DFT results

Q: What does DFT-HSE06 give for hexagonal LaPtPdIn(11-20) surface in P-6m2 (11.5 Å film)?
A: The calculated band gap is 0.00 eV.

Task: estimate the DFT-HSE06 result for the (10-11) surface of Au6Zn8Ga in R-3 (11.9 Å film).
Answer: calculated band gap 0.00 eV

Q: What does MVS give for orthorhombic IrPdSi2(010) surface in Pmc2_1 (18.2 Å film)?
A: The calculated band gap is 0.00 eV.

Task: estimate the PBEsol+DMFT result for orthorhombic In4Fe3RuGa4 in Imm2.
Answer: calculated band gap 0.00 eV

Task: estimate the DFT-r2SCAN result for monoclinic ZnSnAsSb(010) surface in Cc (4.3 Å film).
Answer: calculated band gap 0.82 eV

Q: What does HISS give for the (11-20) surface of Rb2NaMnH6 in P-3m1 (11.9 Å film)?
A: The calculated band gap is 2.65 eV.

Task: estimate the HSE06+D3 result for monoclinic magnesium molybdate (MgMoO4) in C2/c.
Answer: calculated band gap 4.67 eV
Experimentally, MgMoO4 (C2/m) has an optical gap of 4.97 eV (the energy at which the edge's Urbach tails converge, from 100 to 500 K, by optical absorption, on a single crystal).

Q: What does BEEF-vdW give for monoclinic La2Zn2CdGa2 in C2/m?
A: The calculated band gap is 0.00 eV.

Q: What does DFT-HSE06 give for the (010) surface of Zr2CoNi in P21/m (4.0 Å film)?
A: The calculated band gap is 0.00 eV.

Q: What does v2-sregTM give for tetragonal NbIr2(001) surface in I4_1/amd (12.0 Å film)?
A: The calculated band gap is 0.00 eV.

Task: estimate the SCAN result for AuAlS2 in R-3m.
Answer: calculated band gap 1.97 eV

Task: estimate the rMS-RPBEl result for cubic ordered GaP0.25Sb0.75 in P-43m (remark: doubtful: the gap is so narrow that the bands may be crossed or inverted).
Answer: calculated band gap 0.05 eV

Task: estimate the DFT-HSE06 result for monoclinic Cu6Pd2Sn3 in C2/m.
Answer: calculated band gap 0.00 eV

Task: estimate the DFT-HSE06 result for the (10-10) surface of LaAg3Zn2 in P63/mmc (11.8 Å film).
Answer: calculated band gap 0.00 eV

Q: What does HISS give for orthorhombic TiSbTe in Immm?
A: The calculated band gap is 0.00 eV.

Q: What does DFT-PBEsol give for tetragonal Fe2PtPdNi2 in P4/mmm?
A: The calculated band gap is 0.00 eV.

Task: estimate the WC+SOC result for a film with its surfaces parallel to the (100) planes of YPd2Au8 (about 7 Å thick (on the ordered crystal's own axes)).
Answer: calculated band gap 0.00 eV

Task: estimate the PBEsol+DMFT result for orthorhombic Mo3GaB3 in Imm2.
Answer: calculated band gap 0.00 eV

Task: estimate the DFT (LDA) result for monoclinic At2Br in C2.
Answer: calculated band gap 0.66 eV

Task: estimate the DFT-HSE06 result for Ag2In2Te3Se in C2.
Answer: calculated band gap 0.96 eV

Task: estimate the DFT-HSE06 result for hexagonal RhAl6Ge2(10-10) surface in P-62m (17.5 Å film).
Answer: calculated band gap 0.00 eV

Q: What does r2SCAN+rVV10 give for tetragonal Sc4AsSe4 in I4/m?
A: The calculated band gap is 0.00 eV.

Task: estimate the DFT-HSE06 result for the (10-10) surface of Ta2Ni3Zn in P63/mmc (4.2 Å film).
Answer: calculated band gap 0.00 eV

Task: estimate the DFT-PBEsol result for monoclinic TiV3B4 in Cm (remark: doubtful: it relaxed to a cell whose proportions differ from the given one's by over 8%).
Answer: calculated band gap 0.00 eV